DFT results

Al₃As₄In₂Sb [R3m, #160], +1.6% uniaxial strain along [11-20] by PBEsol => volume 26.4 Å³/atom
SiO2 [P6422] by MACE-MPA-0+D3(BJ) (machine-learned potential) => volume 13.8 Å³/atom; vs experiment: volume 13.23 Å³/atom (diffraction)
AlIn2GaO6 [R3] by MACE-MPA-0+D3(BJ) (machine-learned potential) => volume 11.0 Å³/atom
HfS₂ [P4₂/nmc, #137] by MACE-MPA-0 (machine-learned potential) => volume 20.6 Å³/atom
4H-SnS2 [P63mc] by PET-OMat-S+D3(BJ) (machine-learned potential) => volume 22.7 Å³/atom
tetragonal Mo₂N, -1% uniaxial strain along [001] by LDA => volume 11.5 Å³/atom; vs experiment: unstrained Mo2N (I41/amd): volume 11.76 Å³/atom (diffraction)
Br₃Cl₃Cs₂Pb₂ [Pmmm, #47], +0.8% uniaxial strain along [010] by SevenNet-0 (machine-learned potential) => volume 40.8 Å³/atom
CoPd [P4/mmm, #123], +2% biaxial strain in the (001) plane by MEAM (force field) => volume 13.4 Å³/atom
GeSiN2 [P3m1] by MACE-MPA-0+D3(BJ) (machine-learned potential) => volume 12.9 Å³/atom
CoFeMn₂ [F-43m, #216], -2% biaxial strain in the (111) plane by MEAM (force field) => volume 11.4 Å³/atom
HfO₅W [Pmn2₁, #31], at 5 GPa by PBE => volume 14.1 Å³/atom
N₆Ti₃V₂Zr [Pmm2, #25] by MACE-MPA-0 (machine-learned potential) => volume 9.8 Å³/atom